Computed values

Q: What does HSE give for layered α-LiAlO2 (+2.4% biaxial strain in the (0001) plane)?
A: The theoretical smallest direct gap is 7.745 eV.

Q: What does PW91 give for Hf3Ru2N5 (Immm, No. 71)?
A: The density of states within about 0.2 eV of the Fermi level is 0.240 states/eV per atom.

Q: What does r²SCAN give for PdNi3GeSi3 (Pm) (-1% biaxial strain in the (100) plane)?
A: The lattice constant a is 5.345 Å, the lattice constant b is 3.345 Å, the lattice constant c is 5.751 Å, the density is 7.097 g/cm³, the mean distance to the nearest neighbour is 2.302 Å and the shortest distance from Ge to its first shell of neighbours is 2.385 Å.

Q: What does GGA-PBEsol give for Ga3P2As (P3m1, No. 156) (on the lattice of In3P2As)?
A: The mean distance to the nearest neighbour is 2.547 Å and the mean distance from the Ga site to its 4 nearest neighbours is 2.576 Å.

Q: What does HSE06@PBE give for CsBiF4 (R-3m) (at 1.5 GPa)?
A: The theoretical smallest direct gap is 6.090 eV.

Q: What does r²SCAN give for TiCd (P4/nmm)?
A: The volume is 18.8 Å³/atom.
In the lab, it shows a volume of 18.88 Å³/atom (diffraction).

Q: What does GGA-PBEsol give for pyrite-type PdSe2 (-3% uniaxial strain along [111])?
A: The density of states within about 0.4 eV of the Fermi level is 0.556 states/eV per atom, the energy relative to the unstrained cell is 4.081 meV/atom and the uniaxial stress, positive in tension is -2.259 GPa.

Task: estimate the GGA-PBEsol result for ordered BaZr0.5Ti0.5O3 (P4/mmm, No. 123) (+4.5% uniaxial strain along [001], other dimensions held) (remark: doubtful).
Answer: hole mass (harmonic mean over directions) 1.288 m_e

Q: What does r²SCAN give for CuPd2AuSn2 (P-3m1, No. 164) (at 10 GPa)?
A: The change in volume is -6.368 %.

Task: estimate the WC result for NiAs-type MoN.
Answer: density of states within about 0.2 eV of the Fermi level 0.828 states/eV per atom and mean Fermi velocity 3.630 10⁵ m/s

Task: estimate the GGA-PBE result for PtTl4 (Im-3m).
Answer: volume 30.8 Å³/atom

Q: What does GGA-PBE give for TaVIr2 (P4/mmm, No. 123)?
A: The volume is 15.0 Å³/atom.

Q: What does GGA-PBEsol give for BiAlO3 (R3m, No. 160) (at 2.5 GPa)?
A: The change in volume is -1.795 %.

Task: estimate the AM05 result for ordered Ge1.5Si1.5N4 (P-6, No. 174) (-1.5% biaxial strain in the (0001) plane) (remark: doubtful).
Answer: hole mass (harmonic mean over directions) 1.404 m_e

Task: estimate the PET-OMat-S (machine-learned potential) result for hexagonal Laves phase HfFe2 (+2.25% uniaxial strain along [0001]).
Answer: volume 14.1 Å³/atom

Q: What does GGA-PBE give for K2AgFeF6 (Fm-3m) (-2% uniaxial strain along [111]) (remark: not the ground state)?
A: The magnetic moment is 0.50 μB/atom.